Simulation summary

We ran WC on rhombohedral RbLiNb2O6 (R3) (remark: doubtful) and found that its CBM effective mass is 3.32 mₑ.
When beta-silicon nitride is calculated with PBE+D3(BJ), the CBM effective mass is 0.50 mₑ. Measurements on Si3N4 (amorphous) find an electron mass of 0.5 m_e (film, approximate value).
We ran DFT-PBEsol on cubic strontium titanate (Pm-3m) (biaxially strained by -1.5% in the (111) plane) and found that its CBM effective mass is 0.52 mₑ. When SrTiO3 (Pm-3m) is measured, the electron mass is 1.8 mₑ (roughly, a density-of-states mass, at light doping, below 9 K, from the electronic specific heat, on Nb-doped single crystals).
We ran GFN1-xTB (tight binding) on trigonal HfSi5C6 (P3m1) and found that its CBM effective mass is 4.31 mₑ.